Simulation summary

At the HSE level, ordered Cd$_{0.5}$Hg$_{0.5}$S$_{0.5}$Se$_{0.5}$ (space group P3m1) shows a theoretical VBM–CBM gap of 0.70 eV.
At the GGA-PBEsol level, the (110) surface of PdSe2 (space group Pa-3) (9.0 Å film) shows a theoretical VBM–CBM gap of 0.00 eV. In experiments on bulk PdSe2 (distorted pyrite-type orthorhombic, Pbca), the band gap is 0.4 eV.
At the HSE06@PBE level, the (11-20) facet of ferroelectric LiNbO$_3$ (space group R3c) (7.7 Å thick layer) shows a theoretical VBM–CBM gap of 4.75 eV. Measurements on bulk LiNbO3 (R3c) find a band gap of 4.0 eV (approximate value).
At the PBE0 level, Cu1 Na3 O2 (space group R-3c) shows a theoretical VBM–CBM gap of 4.07 eV.
At the HSEsol level, the (11-20) facet of C2 Si1 Ti1 (space group P3m1) (4.9 Å thick layer) shows a theoretical VBM–CBM gap of 1.20 eV.
According to r²SCAN, a sheet of GeSb2Se4 (space group R3m) (1 layer) has a theoretical VBM–CBM gap of 0.28 eV.
At the PBEsol+D3(BJ) level, As3 Cd4 Rb1 (space group P4/mmm) shows a theoretical VBM–CBM gap of 0.00 eV.
According to HSE06@PBE, the (010) facet of Al1 As3 Ga2 (space group Imm2) (6.1 Å thick layer) has a theoretical VBM–CBM gap of 0.98 eV.
At the r²SCAN level, the (0001) facet of Mo1 Pb2 (space group P6$_2$22) (12.6 Å thick layer) shows a theoretical VBM–CBM gap of 0.00 eV.
According to GGA-PBEsol, the (001) facet of Ag1 Cu6 (space group C2/m) (5.7 Å thick layer) has a theoretical VBM–CBM gap of 0.00 eV.
According to PW91, a (100)-cut slab of ordered PtGe$_{0.5}$Si$_{0.5}$ (~8 Å thick ({110} of the parent tetragonal lattice), outermost Ge replaced by Ta) has a theoretical VBM–CBM gap of 0.00 eV.
According to HSE06@PBE, Te1 Zn1 (space group P6$_3$mc) has a theoretical VBM–CBM gap of 2.27 eV. In the lab, Te1 Zn1 (F-43m) shows a band gap of 2.3 eV (bulk).
According to HSE, Ba1 Hf2 O6 Pb1 (space group I4mm) has a theoretical VBM–CBM gap of 4.88 eV.
According to revPBE, Al2 Co1 Ni1 (space group P4/mmm) has a theoretical VBM–CBM gap of 0.00 eV.
According to RPBE, the (100) facet of Co1 Mo2 S4 (space group C2/m) (11.3 Å thick layer) has a theoretical VBM–CBM gap of 0.00 eV.
At the PBE0@PBE level, a sheet of skippenite (Bi2Se2Te) (space group R-3m) (1 layer) shows a theoretical VBM–CBM gap of 2.30 eV. As measured, bulk Bi2Se2Te (alloy, R-3m) has a band gap of 0.25 eV (ARPES at 10-80 K).
According to rSCAN, chalcopyrite AgAlSe2 (space group I-42d) has a theoretical VBM–CBM gap of 1.68 eV. In experiments on it, the band gap is 2.7 eV (powder, diffuse reflectance).
According to HSE03, a 2D form of ordered WS$_{1.5}$Te$_{0.5}$ (space group Pmc2$_1$) (2 ML) has a theoretical VBM–CBM gap of 1.01 eV.
According to GGA-PBEsol, the (11-20) surface of LiNbO3-type LiOsO3 (space group R3c) (7.6 Å film) has a theoretical VBM–CBM gap of 0.00 eV.
At the rev-vdW-DF2 level, the (100) surface of PdSn (space group Pnma) (12.3 Å film) shows a theoretical VBM–CBM gap of 0.00 eV. Measurements on bulk PdSn (B31, Pnma) find a band gap of 0 eV (a metal, no gap).
According to BLYP, the (11-20) facet of Al2 N1 P1 (space group P3m1) (5.2 Å thick layer) has a theoretical VBM–CBM gap of 1.36 eV.
At the GGA-PBE level, the (110) surface of zinc-blende GaSb (space group F-43m) (6.6 Å film) shows a theoretical VBM–CBM gap of 0.15 eV. As measured, bulk GaSb (zincblende, F-43m) has a band gap of 0.75 eV (300 K).
According to GGA-PBEsol, the (11-20) facet of Al1 Ga1 In1 N3 (space group P3m1) (4.9 Å thick layer) has a theoretical VBM–CBM gap of 0.81 eV.
At the DFT-LDA level, the (001) facet of orthorhombic PtGe (9.1 Å thick layer) shows a theoretical VBM–CBM gap of 0.00 eV. In experiments on bulk PtGe (Pnma), the band gap is 0 eV (a metal, no gap).